Simulation summary

With OFR2, we obtain for Mg4Rh4PbSi3 in I4mm (remark: doubtful: it includes the strain energy of another functional's geometry) an E_f of -0.50 eV per atom.
With LDA, we obtain for orthorhombic NiSi in Pnma a volume per atom of 11.5 Å³/atom. In experiments on NiSi (Pnma), the volume is 12.10 Å³/atom (diffraction).
With r2SCAN+rVV10, we obtain for NaLi3Be2Te2S2 in Cm (remark: doubtful: the cell and its end members may not have kept one structure) an enthalpy of mixing ΔH_mix from the Cm end members NaLi3Be2S4 and NaLi3Be2Te4 of 22.41 meV per atom.
Calculations on ScInN2 in P-3m1 with SCAN yield a calculated electronic band gap of 1.09 eV.
With r²SCAN, we obtain for ordered AlTe0.5S0.5 in R3m (lattice fixed to that of Ga2TeS) (remark: without LO-TO splitting) a highest-frequency Γ mode without LO–TO splitting of 326 cm^-1.
Calculations on MoAl2Cu in P4/mmm with WC yield an average DOS within approximately ±0.2 eV of the Fermi level of 0.565 states/eV per atom.
Calculations on Ti6Nb4CoPd in I4/mmm (+0.5% biaxial strain in the (110) plane) with PBEsol yield a lattice parameter a of 4.416 angstrom, a unit cell dimension c of 19.53 angstrom, a theoretical density of 7.188 g/cm³, a ⟨d_NN⟩ of 2.721 angstrom, a shortest Pd–X distance (X in the first shell) of 2.671 angstrom and a first-shell Pd bond distance (max.) of 2.671 angstrom.
With r²SCAN, we obtain for NbNi in P4/nmm an average DOS within approximately ±0.4 eV of the Fermi level of 0.665 states/eV per atom.